Calculated properties

PBEsol predicts that a 2D sheet of HAlO2 has an average electron effective mass of 0.66 m_0.

PET-OMat-S (machine-learned potential) gives tetragonal BaCr2Sb2S (P4/mmm) a ΔEf of -0.48 eV per atom.

PET-OMat-S (machine-learned potential) predicts that rhombohedral Ni4GeSi3 (R3) (-3.6% biaxial strain in (0001), no Poisson relaxation) has a strain energy of 39.44 meV per atom and a direction-averaged in-plane stress σip (positive for tension) of -16.35 GPa.

r²SCAN+SOC predicts that Nb (Im-3m) (-0.75% biaxial strain in the (001) plane) has a density of states within about 0.2 eV of the Fermi energy of 1.442 states/eV per atom, a Fermi velocity averaged over the Fermi surface of 5.853 10⁵ m/s, a strain energy of 1.443 meV per atom and a direction-averaged in-plane stress σip (positive for tension) of -1.749 GPa.

PET-OMat-S (machine-learned potential) gives monoclinic RuNi3Ge2Si2 (Pm) a volume per atom of 13.3 Å3/atom.

PBEsol predicts that Pb2TiSnO6 (Fm-3m) (remark: without LO-TO splitting) has a highest-frequency Γ mode without LO–TO splitting of 798 1/cm.

r2SCAN gives monoclinic Cd3SSe2 (Cm) (remark: doubtful: it includes the strain energy of another functional's geometry) a ΔEf of -0.76 eV per atom.

r²SCAN+rVV10 gives rhombohedral Hf3Si3N8 (R3) (remark: doubtful: it includes the strain energy of another functional's geometry) a ΔEf of -1.45 eV per atom.

PBEsol predicts that WC-type TaN ([0001] axis strained uniaxially by +1.2%) has a volume per atom of 10.7 Å3/atom. In the lab, unstrained TaN (P-6m2) shows a volume of 10.78 Å³/atom (diffraction).

WC predicts that orthorhombic ZrHfCu2 (Pmma) (at 16 gigapascals) (remark: doubtful: the k-mesh, or the interpolation on it, may be too coarse) has a N(EF) of 0.871 states/eV per atom.

r2SCAN gives hexagonal CsBa2PI2 (P-6m2) a wavenumber of the lowest-lying optical phonon at the Brillouin zone centre (negative if imaginary) of 35.36 1/cm.

LDA predicts that rhombohedral ScZnAlO4 (R3m) (biaxially strained by -0.75% in the (0001) plane) (remark: doubtful) has a mh* (harmonic average over directions) of 1.721 m_0.

PBE predicts that rhombohedral In2NAs (R3m) (biaxially strained by -1.5% in the (11-20) plane) (remark: doubtful) has a Fermi velocity averaged over the Fermi surface of 3.683 10⁵ m/s.

PBEsol gives cubic FePt (Pm-3m) (remark: not the ground state) a ΔEf of -0.01 eV per atom. Experimentally, FePt (P4/mmm) has a formation enthalpy of -0.238 eV per atom (give or take 0.02).

PBE predicts that tetragonal Al3PAs2 (I-4m2) ([100] axis strained uniaxially by -2.25%) has a calculated lowest direct bandgap of 1.721 eV.

PBEsol predicts that tetragonal IrCoAl2 (P4/mmm) (remark: without LO-TO splitting) has a highest-frequency Γ mode without LO–TO splitting of 450 1/cm.